Sb2Te3 (space group R-3m)
functional: LDA
incompressibility: 46 GPa
experiment: bulk modulus = 40 GPa (equation of state with B' = 4.0)

HfWTe8 (space group P422)
functional: MACE-MPA-0 (machine-learned potential)
incompressibility: 36 GPa